Computed values

1. C6H4F8N2P4 (P-1, #2): r²SCAN+rVV10 shifted to the HSE06 gap n(0) 1.67, high-frequency dielectric constant 2.77, real part of the complex refractive index at 589 nm 1.70, birefringence in the long-wavelength limit 0.072, birefringence Δn at 589 nm 0.082, Abbe no. 28
2. C12H22Er2O23 (P1, #1): r²SCAN+rVV10 shifted to the HSE06 gap n(0) 1.59, high-frequency dielectric constant 2.54, real part of the complex refractive index at 589 nm 1.61, birefringence in the long-wavelength limit 0.046, birefringence Δn at 589 nm 0.049, Abbe no. 64
3. RbLiCeBr6 (P-31c): r²SCAN+rVV10 shifted to the HSE06 gap n(0) 1.84, high-frequency dielectric constant 3.38, real part of the complex refractive index at 589 nm 1.96, birefringence in the long-wavelength limit 0.033, birefringence Δn at 589 nm 0.053, direct absorption onset at α = 1 μm⁻¹ 2.83 eV
4. Li3Ni4O8 (C2/m): r²SCAN+U shifted to the HSE06 gap n(0) 2.48, high-frequency dielectric constant 6.16, real part of the complex refractive index at 589 nm 2.83, birefringence in the long-wavelength limit 0.471, birefringence Δn at 589 nm 0.526, direct absorption onset at α = 1 μm⁻¹ 2.26 eV
5. K2ZrWN4 (I-4): r²SCAN shifted to the HSE06 gap n(0) 2.26, high-frequency dielectric constant 5.10, real part of the complex refractive index at 589 nm 2.39, birefringence in the long-wavelength limit 0.010, birefringence Δn at 589 nm 0.017, Abbe no. 12
6. Fr3H2Br (P-3m1, #164): r²SCAN+rVV10 shifted to the HSE06 gap n(0) 1.74, high-frequency dielectric constant 3.03, real part of the complex refractive index at 589 nm 1.79, birefringence in the long-wavelength limit 0.010, birefringence Δn at 589 nm 0.013, Abbe no. 18
7. thallium metaborate (P4_1, #76): r²SCAN shifted to the HSE06 gap n(0) 1.97, high-frequency dielectric constant 3.87, real part of the complex refractive index at 589 nm 2.04, birefringence in the long-wavelength limit 0.065, birefringence Δn at 589 nm 0.084, Abbe no. 18
8. Sr12Ti8O27 (P-1, #2): r²SCAN+U shifted to the HSE06 gap n(0) 2.61, high-frequency dielectric constant 6.79, real part of the complex refractive index at 589 nm 1.79, birefringence in the long-wavelength limit 0.899, birefringence Δn at 589 nm 0.697, direct absorption onset at α = 1 μm⁻¹ 0.95 eV
9. Rb2MgThTe4 (P2/m, #10): r²SCAN+rVV10 shifted to the HSE06 gap n(0) 2.49, high-frequency dielectric constant 6.19, real part of the complex refractive index at 589 nm 2.81, birefringence in the long-wavelength limit 0.167, birefringence Δn at 589 nm 0.324, direct absorption onset at α = 1 μm⁻¹ 2.40 eV
10. CaAuBr4 (P2_1/c, #14): r²SCAN+rVV10 shifted to the HSE06 gap n(0) 2.19, high-frequency dielectric constant 4.80, real part of the complex refractive index at 589 nm 2.38, birefringence in the long-wavelength limit 0.292, birefringence Δn at 589 nm 0.208, direct absorption onset at α = 1 μm⁻¹ 1.29 eV
11. half-Heusler HoAuSn: r²SCAN shifted to the HSE06 gap (remark: 4f levels left out) n(0) 4.16, high-frequency dielectric constant 17.3, real part of the complex refractive index at 589 nm 5.27, direct absorption onset at α = 1 μm⁻¹ 1.52 eV, calculated blueshift of the absorption onset from the bandgap 1.32 eV, direct absorption onset at α = 10 μm⁻¹ 1.76 eV
12. Cs5P5Se12 (P-4, #81): r²SCAN+rVV10 shifted to the HSE06 gap n(0) 2.34, high-frequency dielectric constant 5.48, real part of the complex refractive index at 589 nm 2.57, birefringence in the long-wavelength limit 0.046, birefringence Δn at 589 nm 0.121, direct absorption onset at α = 1 μm⁻¹ 2.51 eV
13. pyrite-type platinum diarsenide: r²SCAN shifted to the HSE06 gap n(0) 4.59, high-frequency dielectric constant 21.1, real part of the complex refractive index at 589 nm 6.07, direct absorption onset at α = 1 μm⁻¹ 1.44 eV, calculated blueshift of the absorption onset from the bandgap 0.83 eV, direct absorption onset at α = 10 μm⁻¹ 1.54 eV
14. CsPtH2F8 (P-1, #2): r²SCAN shifted to the HSE06 gap n(0) 1.57, high-frequency dielectric constant 2.48, real part of the complex refractive index at 589 nm 1.65, birefringence in the long-wavelength limit 0.143, birefringence Δn at 589 nm 0.212, direct absorption onset at α = 1 μm⁻¹ 2.58 eV
15. U3O6S2 (Amm2, #38): r²SCAN+U shifted to the HSE06 gap n(0) 2.82, high-frequency dielectric constant 7.94, real part of the complex refractive index at 589 nm 3.52, birefringence in the long-wavelength limit 0.655, birefringence Δn at 589 nm 1.319, direct absorption onset at α = 1 μm⁻¹ 1.51 eV
16. bismuth telluroiodide (P6_3mc, #186): r²SCAN shifted to the HSE06 gap + SOC n(0) 3.79, high-frequency dielectric constant 14.4, real part of the complex refractive index at 589 nm 4.09, birefringence in the long-wavelength limit 0.632, birefringence Δn at 589 nm 0.208, direct absorption onset at α = 1 μm⁻¹ 0.57 eV [measured: BiTeI (P3m1): electronic permittivity 19 (in the basal plane)]
17. RbTlGeOS2 (C2/m, #12): r²SCAN+rVV10 shifted to the HSE06 gap n(0) 2.15, high-frequency dielectric constant 4.63, real part of the complex refractive index at 589 nm 2.26, birefringence in the long-wavelength limit 0.159, birefringence Δn at 589 nm 0.171, Abbe no. 14
18. RbTl2CdCl5 (Immm, #71): r²SCAN+rVV10 shifted to the HSE06 gap n(0) 1.87, high-frequency dielectric constant 3.50, real part of the complex refractive index at 589 nm 1.92, birefringence in the long-wavelength limit 0.072, birefringence Δn at 589 nm 0.083, Abbe no. 24
19. MoO(PO4) (Cc, #9): r²SCAN+U shifted to the HSE06 gap n(0) 1.99, high-frequency dielectric constant 3.95, real part of the complex refractive index at 589 nm 2.06, birefringence in the long-wavelength limit 0.189, birefringence Δn at 589 nm 0.206, direct absorption onset at α = 1 μm⁻¹ 3.31 eV
20. KAg2RhCl6 (R-3, #148): r²SCAN+rVV10 shifted to the HSE06 gap n(0) 1.89, high-frequency dielectric constant 3.57, real part of the complex refractive index at 589 nm 1.95, birefringence in the long-wavelength limit 0.078, birefringence Δn at 589 nm 0.100, Abbe no. 18
21. RbKZnH4 (Cmcm, #63): r²SCAN shifted to the HSE06 gap n(0) 1.67, high-frequency dielectric constant 2.80, real part of the complex refractive index at 589 nm 1.71, birefringence in the long-wavelength limit 0.012, birefringence Δn at 589 nm 0.013, Abbe no. 24
22. YPSe4 (P2_1/c, #14): r²SCAN+rVV10 shifted to the HSE06 gap n(0) 2.52, high-frequency dielectric constant 6.35, real part of the complex refractive index at 589 nm 2.73, birefringence in the long-wavelength limit 0.176, birefringence Δn at 589 nm 0.251, direct absorption onset at α = 1 μm⁻¹ 2.50 eV
23. Tl3SbBr6 (P4_2/m, #84): r²SCAN shifted to the HSE06 gap + SOC n(0) 2.43, high-frequency dielectric constant 5.92, real part of the complex refractive index at 589 nm 2.70, birefringence in the long-wavelength limit 0.061, birefringence Δn at 589 nm 0.074, direct absorption onset at α = 1 μm⁻¹ 2.49 eV
24. CsCl4 (P21/c): r²SCAN+rVV10 shifted to the HSE06 gap n(0) 1.97, high-frequency dielectric constant 3.88, real part of the complex refractive index at 589 nm 2.08, birefringence in the long-wavelength limit 0.614, birefringence Δn at 589 nm 0.750, Abbe no. 11